{"formula": "Pb2TaSnO6", "sg": "P4/mmm", "xc": "SevenNet-l3i5 (machine-learned potential)", "E_f [eV atom⁻¹]": -1.71}
{"formula": "Fe2TiO5", "sg": "Cmc21", "case": "+3% uniaxial strain along [100]", "xc": "PBE", "unit cell dimension a [Å]": 3.850, "lattice parameter b [Å]": 9.887, "c [Å]": 9.880, "ρ [g/cc]": 4.231, "mean nearest-neighbour distance [Å]": 1.942, "minimum first-shell distance around Ti [Å]": 1.889, "experimental value": "unstrained Fe2TiO5 (pseudobrookite, Cmcm): density = 4.39 g/cm³ (calculated from unit cell, X-ray)"}
{"formula": "ordered ZnS0.5Se0.5", "sg": "P-4m2", "xc": "PET-MAD-S 1.6 (machine-learned potential)", "V/N [Å³/atom]": 21.1}
{"formula": "MoO3", "sg": "Cmcm", "xc": "rVV10", "structural energy difference relative to the Pnma form [meV per atom]": 19.89}
{"formula": "CHfN2Ti2", "sg": "P3m1", "xc": "MACE-MPA-0 (machine-learned potential)", "Hill shear modulus [GPa]": 174.6, "Young's modulus (Voigt–Reuss–Hill average) [GPa]": 432.1, "elastic stiffness coefficient c11 [GPa]": 504.9, "elastic stiffness coefficient c12 [GPa]": 158.1, "elastic stiffness coefficient c13 [GPa]": 165.9, "elastic stiffness coefficient c33 [GPa]": 480.8}
{"formula": "CoGa2Ru", "sg": "P4/mmm", "case": "at p = 6 GPa", "xc": "PBE", "unit cell dimension a [Å]": 2.947, "c [Å]": 5.829, "ρ [g/cc]": 9.822, "mean nearest-neighbour distance [Å]": 2.528, "mean distance d_avg of the 8 nearest atoms from the Co site [Å]": 2.513}
{"formula": "BaLa2O6Zr", "sg": "P21/c", "case": "uniaxial strain ∥ [010]: -1%", "xc": "PBEsol", "strain energy per atom [meV per atom]": 0.293, "applied uniaxial stress (σ > 0 for tension) [GPa]": -0.539}
{"formula": "chalcopyrite CuGaSe2", "case": "+0.8% (001) biaxial strain", "xc": "SevenNet-0 (machine-learned potential)", "V/N [Å³/atom]": 22.7, "experimental value": "unstrained CuGaSe2 (I-42d): volume = 21.76 Å³/atom (293 K, diffraction)"}
{"formula": "BBa3O7P", "sg": "P63mc", "xc": "PBE", "calculated Eg^dir [eV]": 3.446}
{"formula": "ordered Mg0.25Cd0.5Zn0.25Se", "sg": "P3m1", "xc": "MACE-MPA-0+D3(BJ) (machine-learned potential)", "V/N [Å³/atom]": 26.6}
{"formula": "CNZr2", "sg": "Imma", "xc": "PBE", "V/N [Å³/atom]": 12.6}
{"formula": "O6PbRu2Sr", "sg": "I-42m", "case": "biaxially strained by +2% in the (110) plane, cell otherwise fixed", "xc": "WC", "calculated energy band gap [eV]": 0.00}
{"formula": "L21 Au2InY", "xc": "MACE-MPA-0 (machine-learned potential)", "E_f [eV atom⁻¹]": -0.71}
{"formula": "ClMg2P", "sg": "R3m", "xc": "r2SCAN+D3(BJ)", "electron effective mass m* [m_e]": 0.25}
{"formula": "GeSeTh", "sg": "I4/mmm", "case": "uniaxial strain ∥ [100]: -2.4%", "xc": "r²SCAN", "calculated energy band gap [eV]": 0.00}
{"formula": "HfZrW2Cr2", "sg": "Imm2", "case": "+0.8% uniaxial strain along [010]", "xc": "PBEsol", "unit cell dimension a [Å]": 5.097, "lattice parameter b [Å]": 5.311, "c [Å]": 7.223, "ρ [g/cc]": 12.59, "mean nearest-neighbour distance [Å]": 2.700, "minimum first-shell distance around W [Å]": 2.577}
{"formula": "AlGaInP3", "sg": "Imm2", "xc": "PBEsol", "ρ [g/cc]": 3.852, "mean nearest-neighbour distance [Å]": 2.397, "unit cell dimension a [Å]": 3.946, "lattice parameter b [Å]": 3.954, "c [Å]": 16.82, "mean distance d_avg of the 4 nearest atoms from the P site [Å]": 2.424}
{"formula": "AlAs2Ga2P", "sg": "Imm2", "case": "-0.5% (001) biaxial strain", "xc": "PET-OMat-S (machine-learned potential)", "V/N [Å³/atom]": 22.6}
{"formula": "wurtzite CdSe", "case": "uniaxially strained by +2% along [0001], zero transverse strain", "xc": "PBE", "calculated energy band gap [eV]": 0.45, "experimental value": "unstrained CdSe (hexagonal, P63mc): band gap = 1.7 eV"}
{"formula": "BaYO3", "sg": "Imma", "xc": "AM05", "V/N [Å³/atom]": 16.7}
{"formula": "ordered In0.5Ga0.5P0.5As0.5", "sg": "R3m", "case": "-1% (0001) biaxial strain", "xc": "PBE", "(0001) out-of-plane strain [%]": 0.493}
{"formula": "L10 FePd", "case": "nonmagnetic calculation", "xc": "PBEsol", "N(E) within ~0.4 eV of EF [states/eV per atom]": 2.188, "ΔE relative to the FM-initialized calculation [meV per Fe atom]": 723.2}
{"formula": "N4O4Ta3V", "sg": "Cm", "xc": "r²SCAN", "calculated Eg^dir [eV]": 1.839}
{"formula": "Hf2O8PbSi", "sg": "P2", "case": "with the lattice vectors of SnHf2SiO8", "xc": "PBE", "electron effective mass m* [m_e]": 0.71}